Calculated properties

r2SCAN+rVV10 gives La2Zn3P4 [P21/m] a ΔEf of -1.00 eV atom⁻¹. r2SCAN meta-GGA gives Sr3Lu2Fe2Nb2As2N6S [I4mm] a ΔEf of -1.29 eV atom⁻¹. r2SCAN meta-GGA gives Co2YLaC2 [Cm] a ΔEf of 0.02 eV atom⁻¹. r2SCAN+rVV10 gives V3Si4O10F2 [C2/m] a ΔEf of -2.91 eV atom⁻¹. r2SCAN meta-GGA gives low clinoenstatite MgSiO3 a ΔEf of -3.07 eV atom⁻¹. In the lab, it shows a formation enthalpy of -1550 kJ/mol, or -3.21 eV/atom (298 K, Kubaschewski's thermochemical tables). r2SCAN meta-GGA gives Co3Ge7 [Im-3m] a ΔEf of 0.04 eV atom⁻¹. r2SCAN meta-GGA predicts that BaCaPtAs2 [C2/m] has a ΔEf of -1.18 eV atom⁻¹. r2SCAN meta-GGA gives Sn2MgBaSe6 [I4/mcm] a ΔEf of -1.03 eV atom⁻¹. r2SCAN+U gives VSr3O5 [Pnma] a ΔEf of -2.92 eV atom⁻¹. r2SCAN+rVV10 gives Ga4Bi3Sb [P-43m] a ΔEf of -0.04 eV atom⁻¹. r2SCAN meta-GGA gives AlRhCa [Pnma] a ΔEf of -0.70 eV atom⁻¹. r2SCAN+rVV10 gives TiCuBiO4 [P4mm] a ΔEf of -1.92 eV atom⁻¹. r2SCAN+rVV10 gives SiSO4 [P1] a ΔEf of -2.04 eV atom⁻¹. r2SCAN meta-GGA predicts that GaCoMn2 [P4/mmm] has a ΔEf of -0.26 eV atom⁻¹. r2SCAN+rVV10 gives SnIn2ZnO6 [Ibca] a ΔEf of -1.84 eV atom⁻¹. r2SCAN meta-GGA gives WFrCl7 [P2_12_12_1] a ΔEf of -1.22 eV atom⁻¹.